Calculated properties

Ir₃Nb in Pm3̄m was studied in RPBE, where its V/N equals 15.2 A^3/atom. In the lab, it shows a volume of 14.75 Å³/atom (diffraction).
silicon (Si) in Ia3̄ was studied in GFN1-xTB (tight binding), where its V/N equals 20.1 A^3/atom. In experiments on it, the volume is 18.26 Å³/atom (diffraction).
Within PBE, CuCo2O4 in Fd-3m is found to have a V/N of 9.6 A^3/atom.
ReW2O9 in P-3m1 (-2% uniaxial strain along [11-20]) was studied in PBE, where its V/N equals 13.8 A^3/atom.
α-quartz silica in P3₂21 (ε_biax = +0.75% in the (112̄0) plane) was studied in PBE+D3(BJ), where its V/N equals 12.5 A^3/atom. When unstrained SiO2 (P3221) is measured, the volume is 12.56 Å³/atom (298 K, diffraction).
WSTe in P-6m2 (-1.2% biaxial strain in the (0001) plane) was studied in LDA, where its V/N equals 20.0 A^3/atom.
CoZnO2 in Cm (-1% biaxial strain in the (001) plane) was studied in MACE-MPA-0 (machine-learned potential), where its V/N equals 12.3 A^3/atom.
Within GFN1-xTB (tight binding), Mo₃TaSe₈ in Imm2 (ε_biax = +1% in the (010) plane) is found to have a V/N of 19.8 A^3/atom.
MgPb₃O₄ in P4/mmm was studied in LDA, where its V/N equals 15.9 A^3/atom.
selenium dioxide (SeO₂) in Pmc2₁ (ε_biax = +2% in the (001) plane) was studied in PBE+D3(BJ), where its V/N equals 15.0 A^3/atom. When unstrained SeO2 (P42/mbc) is measured, the volume is 14.58 Å³/atom (139 K, diffraction).
Sr2ScReO6 in Fm-3m was studied in PBEsol, where its V/N equals 12.7 A^3/atom.
Al₂CrN₃ in Pmmn was studied in MACE-MPA-0 (machine-learned potential) (remark: not the ground state), where its V/N equals 8.5 A^3/atom.
Within PET-OMAD-S+D3(BJ) (machine-learned potential), Cd₃SeTe₂ in P3m1 is found to have a V/N of 31.0 A^3/atom.
ScB5P6 in Amm2 was studied in GFN1-xTB (tight binding), where its V/N equals 15.4 A^3/atom.
Within PBEsol, BaSrMo2O6 in P4/mmm (-2.4% biaxial strain in the (001) plane) is found to have a V/N of 12.2 A^3/atom.
Within PBE, WTaC₂ in P4/mmm (ε_biax = +1.2% in the (100) plane) is found to have a V/N of 11.0 A^3/atom.
Within rigid-ion Morse (force field), FeCr₃O₆ in R3 (ε_biax = -2% in the (0001) plane) is found to have a V/N of 9.5 A^3/atom.
RuSi₂ in Fm3̄m was studied in CHGNet 0.3.0 (machine-learned potential), where its V/N equals 15.8 A^3/atom.
Within MACE-MPA-0 (machine-learned potential), Pb2ZrTiO6 in P4mm (remark: doubtful: it relaxed to a cell whose proportions differ from the given one's by over 8%) is found to have a V/N of 14.7 A^3/atom.
Within PET-OMAD-S (machine-learned potential), wurtzite zinc sulphide in P6₃mc (input structure: wurtzite (B4)) is found to have a V/N of 19.2 A^3/atom. Experiment gives ZnS (P63mc) a volume of 19.81 Å³/atom (diffraction).
ZnMg₇O₈ in Cmmm ([100] axis strained uniaxially by -0.75%) was studied in LDA, where its V/N equals 9.0 A^3/atom.
KTaO3 in Pm-3m (started as P4/mbm) was studied in MACE-MPA-0 (machine-learned potential), where its V/N equals 13.1 A^3/atom. Experiment gives it a volume of 12.69 Å³/atom (298 K, diffraction).
Within TPSS, TiNbCrN3 in Imm2 is found to have a V/N of 9.9 A^3/atom.
monoclinic zirconium dioxide (ε_biax = -1.5% in the (010) plane) was studied in LDA, where its V/N equals 11.0 A^3/atom. In the lab, unstrained ZrO2 (P21/c) shows a volume of 11.73 Å³/atom (298 K, diffraction).
Within rigid-ion Morse (force field), SnMg₂SiO₆ in R3 ([0001] axis strained uniaxially by +1.5%) is found to have a V/N of 10.4 A^3/atom.
Within EAM (force field), FePt2Ni9 in P4/mmm (+1% biaxial strain in the (110) plane) is found to have a V/N of 11.4 A^3/atom.
Within r2SCAN, SnMoS₄ in Cmmm is found to have a V/N of 21.2 A^3/atom.
Within LDA, CdK₄P₂ in R3̄m is found to have a V/N of 33.3 A^3/atom.
CrWO₆ in P2₁/m was studied in rev-vdW-DF2, where its V/N equals 12.2 A^3/atom.
rutile germania (ε_biax = +0.5% in the (001) plane) was studied in PBE+D3(BJ)-ATM, where its V/N equals 9.7 A^3/atom. In the lab, unstrained GeO2 (P42/mnm) shows a volume of 9.23 Å³/atom (diffraction).
Hf₂Pb₃C₃Sn₂ in R3m was studied in LDA, where its V/N equals 20.3 A^3/atom.
Within MACE-MPA-0 (machine-learned potential), Ta₃Al₃N₈ in Pm (ε_biax = -0.75% in the (001) plane) is found to have a V/N of 13.2 A^3/atom.